DFT results

Compound & Theory & E$_{CT}$ (VB → 4f) [eV] & Valency of the lanthanide ion within Hubbard-I \\
\hline
delafossite CuEuO$_{2}$ & the Hubbard-I limit (on PBEsol, with multiplets scaled to measurement) & 2.33 & 3 \\